DFT results

Within PBEsol, As1 Nb9 O25 (P4/n, #85) (+3% uniaxial strain along [110], other dimensions held) (remark: doubtful) is found to have a me* of 1.07 mₑ.
Sr3Al2Cd4 (C2/m) (on the lattice of Sr3Al2Sn4) was studied in PET-OMat-S (machine-learned potential), where its Voigt–Reuss–Hill shear modulus equals 15.36 GPa, its polycrystalline Young's modulus (Hill) equals 39.03 GPa, its polycrystalline Poisson's ratio ν (Hill average) equals 0.270, its longitudinal wave velocity of the polycrystalline aggregate equals 3.224 km s⁻¹, its polycrystalline transverse sound velocity equals 1.808 km s⁻¹ and its Debye characteristic temperature from elastic data equals 192.6 K.
Pb2CrWO6 (Fm-3m) was studied in r²SCAN, where its electronic DOS in a window of about ±0.2 eV centered on the Fermi energy equals 0.223 states/eV per atom, its spin polarization around the Fermi energy equals -99.93 % and its maximum local spin moment equals 2.579 Bohr magnetons.
Hf2 N1 Tl1 (R3m, #160) was studied in r²SCAN, where its electronic DOS in a window of about ±0.2 eV centered on the Fermi energy equals 0.366 states/eV per atom and its average Fermi velocity equals 4.799 10⁵ m/s.
Within HSE06+D3(BJ), C4H16Cl6N2Pt (Immm) (-2.4% uniaxial strain along [100], other dimensions held) (remark: doubtful) is found to have a me* of 1.39 mₑ.
Within r²SCAN, Al2 B1 Ga1 P4 (Imm2, #44) is found to have a ΔHf of -0.09 eV/atom.
Within r²SCAN, Be4 Cd1 S3 Te2 (Imm2, #44) (+1.12% shear strain between [001] and [100]) is found to have a me* of 0.62 mₑ.
Within PBEsol, La1 Lu1 Mg1 O4 (Aem2, #39) is found to have a me* of 1.24 mₑ.
Within LDA, Ag2 Ca1 Ge1 O4 (I222, #23) (remark: doubtful: it includes the strain energy of another functional's geometry) is found to have a ΔHf of -1.55 eV/atom.
ordered AlP0.875As0.125 (Fmm2, #42) was studied in PBEsol, where its hole effective mass (harmonic mean over directions) equals 0.331 mₑ, its Voigt–Reuss–Hill shear modulus equals 44.94 GPa, its polycrystalline Young's modulus (Hill) equals 114.6 GPa, its polycrystalline Poisson's ratio ν (Hill average) equals 0.275 and its empirical-model Hv equals 6.786 GPa.
Within HSEsol, IrNi8 (I4/mmm) is found to have a V/N of 11.2 Å3/atom.
Au1 K3 Na2 O2 Te1 (P-4m2, #115) was studied in SevenNet-0 (machine-learned potential), where its ΔHf equals -1.07 eV/atom.
Within SOGGA11, C3 Hf2 O1 Zr2 (R-3m, #166) (remark: doubtful: it includes the strain energy of another functional's geometry) is found to have a ΔHf of -1.57 eV/atom.
Within PET-OMat-S (machine-learned potential), Rh2 Si2 U1 (P4/nmm, #129) is found to have a V/N of 16.5 Å3/atom. In experiments on Rh2 Si2 U1 (I4/mmm), the volume is 16.08 Å³/atom (diffraction).
Within r²SCAN, α-sodium monouranate (+4.5% shear strain between [100] and [010]) (remark: without LO-TO splitting) is found to have a highest-frequency Γ mode without LO–TO splitting of 762 cm^-1.
phosphorus (P) (Pa-3, #205) was studied in v2-sregTM, where its optical transition energy (median) equals 3.779 eV.
Within r²SCAN, Cu3 Se2 (R32, #155) (+2.4% biaxial strain in the (0001) plane) is found to have an electronic DOS in a window of about ±0.2 eV centered on the Fermi energy of 0.728 states/eV per atom, a total energy per atom referenced to zero strain of 4.142 meV/atom and an avg. in-plane stress (+ = tension) of 2.035 GPa.
FeCo2Ni9 (P4/mmm) (at 4 GPa) was studied in MACE-MPA-0 (machine-learned potential), where its V/N equals 10.8 Å3/atom.
S10 Sn4 Ta1 (P-3m1, #164) was studied in rev-vdW-DF2, where its ρ equals 4.864 g/cc, its ⟨dNN⟩ equals 2.566 angstrom, its a-axis lattice constant equals 3.620 angstrom, its unit-cell edge length c equals 29.38 angstrom and its avg. NN distance at the Ta site (6 neighbors) equals 2.527 angstrom.
Sr2AgSn (P21/m) was studied in HSE06, where its calculated VBM–CBM gap equals 0.00 eV.
Within PET-OMat-S (machine-learned potential), Ta5Mo3 (P4/mmm) is found to have a V/N of 17.2 Å3/atom.
Within LDA, tungsten diselenide (WSe2) (P-6m2, #187) (at 2 GPa) is found to have a calculated VBM–CBM gap of 0.91 eV. When WSe2 (phase not stated) at ambient pressure is measured, the band gap is 1.2 eV (multilayer, approximate).
S8 V1 W3 (P-6m2, #187) was studied in rev-vdW-DF2, where its magnetization M equals 0.06 μ_B/atom.
Pt2PdFe3 (P3m1) was studied in HSE06, where its V/N equals 14.1 Å3/atom.
Al3 Li7 (C2/m, #12) was studied in PET-MAD-S 1.6 (machine-learned potential), where its V/N equals 16.4 Å3/atom.
Within SevenNet-0 (machine-learned potential), Ir3 Re1 (P63/mmc, #194) is found to have a V/N of 14.6 Å3/atom.
Sr6TaO8 (Fm-3m) was studied in WC, where its electronic DOS in a window of about ±0.4 eV centered on the Fermi energy equals 0.307 states/eV per atom.
N1 Zn2 (P42/mnm, #136) was studied in r²SCAN, where its R at 589 nm equals 17.21 % and its index of refraction n for 193 nm light equals 1.843.
Cs1 Ir1 S2 (R3m, #160) was studied in HSE06, where its elastic stiffness c13 equals 37.25 GPa, its elastic stiffness c33 equals 110.8 GPa, its elastic stiffness c44 equals 30.29 GPa, its polycrystalline Poisson's ratio ν (Hill average) equals 0.264, its longitudinal wave velocity of the polycrystalline aggregate equals 4.290 km s⁻¹ and its polycrystalline transverse sound velocity equals 2.431 km s⁻¹.
Within r²SCAN, Cr3Si-type Mo3Pt (at 5 GPa) is found to have a V/N of 15.3 Å3/atom. Measurements on Mo3Pt (Pm-3n) at ambient pressure find a volume of 15.50 Å³/atom (diffraction).
Within PET-MAD-S 1.6 (machine-learned potential), As1 Cu1 Li2 S4 (Pc, #7) is found to have a V/N of 19.7 Å3/atom.
Within PBEsol, O8 Pb1 Sn3 (Pm, #6) (+2% biaxial strain in the (001) plane) (remark: doubtful: two programs disagree under PBEsol) is found to have a calculated Eg^dir of 0.630 eV.